First-principles data

* PtTe (P42/mmc, #131): PET-OMAD-S (machine-learned potential) volume 26.3 Å³/atom; vs experimental value: PtTe (P63/mmc): volume 19.93 Å³/atom (diffraction)
* SrPd2Si2 (I4/mmm, #139), (100) slab, d_slab = 6.4 Å: HSEsol density of states within about 0.2 eV of the Fermi level 0.357 states/eV per atom
* hexagonal Pd2Ge (P-62m): LDA volume 14.4 Å³/atom
* Sc6Ru5Fe (Immm, #71), neutral iron antisite on the ruthenium site (site 3 of 3), 24-atom cell, μi = μi(pure element): LDA (remark: doubtful: it includes the strain energy of another functional's geometry) defect formation energy 1.10 eV
* Pb7STe6 (P-1), Na substituting for Pb (site 4 of 4), 1 in 14: r²SCAN lattice constant a 4.528 Å, lattice constant b 7.918 Å, lattice constant c 13.65 Å, mean distance from the doped site to its 6 nearest neighbours 3.227 Å, change in volume per atom -0.554 %
* In2GaN3 (P31m, #157), neutral gallium vacancy, periodic cell with 36 atoms: PBEsol (remark: doubtful: the moment doesn't fit the electron count, so bands are partly filled on this k-mesh) net spin moment of the cell 2.851 μB, largest spin moment on one atom 0.402 μB
* CaSb2F12 (P-1), sheet, 1 layer: rVV10 energy of formation -2.65 eV/atom
* NiAs-type PtSn, sodium-for-tin substitution, 1 out of 16: r²SCAN lattice constant a 4.136 Å, lattice constant c 5.489 Å, mean distance from the doped site to its 6 nearest neighbours 2.876 Å, change in volume per atom 0.174 %
* MnAgZn (P4/nmm, #129), (100) slab, d_slab = 6.9 Å: LDA (remark: doubtful: it includes the strain energy of another functional's geometry) surface energy 2.43 J/m2
* SrNi2V2O8 (R-3, #148), neutral nickel vacancy, 52-atom cell, μi = μi(pure element): HSE06 (remark: doubtful: it includes the strain energy of another functional's geometry) defect formation energy 6.33 eV
* MgVO3 (Cmcm, #63), (010) slab, d_slab = 20.3 Å: r2SCAN+rVV10 ionization energy 5.20 eV
* FePt3 (P63/mmc, #194): PBEsol (remark: doubtful) spin polarisation near the Fermi level -24.68 %
* WFeIr2 (I4/mmm, #139), (100) slab, d_slab = 5.7 Å: PBEsol net moment 0.59 μB/atom
* Hf4NiSi (P4/mcc, #124), neutral hafnium vacancy, periodic cell with 24 atoms: r²SCAN density of states within about 0.4 eV of the Fermi level 0.875 states/eV per atom
* CV2 (P-3m1, #164): MS-B86bl density of states within about 0.4 eV of the Fermi level 0.545 states/eV per atom
* FePtPdCu (I-4m2, #119), cobalt-for-palladium substitution, 1 out of 8: PET-OMat-S (machine-learned potential) substitution energy 0.43 eV
* Tl2Au4S3 (Pmmn, #59), lead-for-gold substitution (site 2 of 2), 1 out of 16: r2SCAN+rVV10 computed widest gap near the Fermi level 0.855 eV, computed gap between filled and empty levels 0.000 eV; vs experimental value: undoped Tl2Au4S3 (phase not stated): band gap 1.63 eV (direct)
* V4C2PS (P-6m2, #187), (11-20) slab, d_slab = 4.6 Å: PBEsol+DMFT largest lasting moment of a d shell in the paramagnet 0.318 μB, largest instantaneous moment of a d shell 1.844 μB, mass enhancement of the quasiparticles 1.281
* In2V2O7 (C2/m): PBEsol+DMFT largest lasting moment of a d shell in the paramagnet 0.777 μB, largest instantaneous moment of a d shell 1.600 μB, mass enhancement of the quasiparticles 2.494
* Zn3CdSe4 (Amm2, #38): HSE06 density 5.022 g/cm³, mean distance to the nearest neighbour 2.480 Å, lattice constant a 4.114 Å, lattice constant b 9.885 Å, lattice constant c 10.15 Å, mean distance from Zn to its 4 nearest neighbours 2.488 Å
* Hf2Zr2NbS10 (P-3m1, #164), neutral sulfur antisite on the hafnium site, periodic cell with 45 atoms: r2SCAN+D3(BJ) mean outward shift of the defect site's first shell of neighbours -0.071 Å, largest shift of a host atom 0.217 Å
* SrCaNiZn (R3m), (11-20) surface, 6.3 Å film: PBEsol surface energy 0.79 J/m2
* CrFeSi (F-43m, #216), (110) slab, d_slab = 5.6 Å: r²SCAN (remark: doubtful) surface energy 2.40 J/m2
* Sc4PtCu2Al (R-3m, #166): PET-MAD-S 1.6 (machine-learned potential) bulk modulus 89 GPa
* GaAl4As2Sb3 (I-4m2, #119): r2SCAN-L (remark: doubtful: it includes the strain energy of another functional's geometry) energy of formation -0.34 eV/atom
* TiPt4Ni3Si8 (Pm, #6): r²SCAN lattice constant a 5.977 Å, lattice constant b 3.487 Å, lattice constant c 10.81 Å
* Ti5C4O (Immm, #71), (001) slab, d_slab = 7.6 Å: PBEsol+DMFT largest lasting moment of a d shell in the paramagnet 0.094 μB, largest instantaneous moment of a d shell 1.533 μB, mass enhancement of the quasiparticles 1.132
* Rb2Pd3S4 (Fddd, #70), (010) slab, d_slab = 8.0 Å: LDA (remark: doubtful: it includes the strain energy of another functional's geometry) surface energy 0.98 J/m2
* Cu2InAlTe4 (I-4), Ge substituting for In, 1 in 5: r²SCAN (remark: doubtful: the run may have ended in a false, metastable or unconverged electronic or spin state) net spin moment of the cell 0.256 μB, largest spin moment on one atom 0.025 μB
* Mg6Pt2Ag (P-3m1), (10-10) surface, 8.0 Å film: HSE06 work function 3.83 eV
* TiTaCo2Al4 (Pmm2): HSE06 density of states within about 0.4 eV of the Fermi level 0.265 states/eV per atom
* NbW2S3Te3 (Cm, #8), nitrogen-for-sulfur substitution (site 2 of 3), 1 out of 9: BEEF-vdW density of states within about 0.4 eV of the Fermi level 0.397 states/eV per atom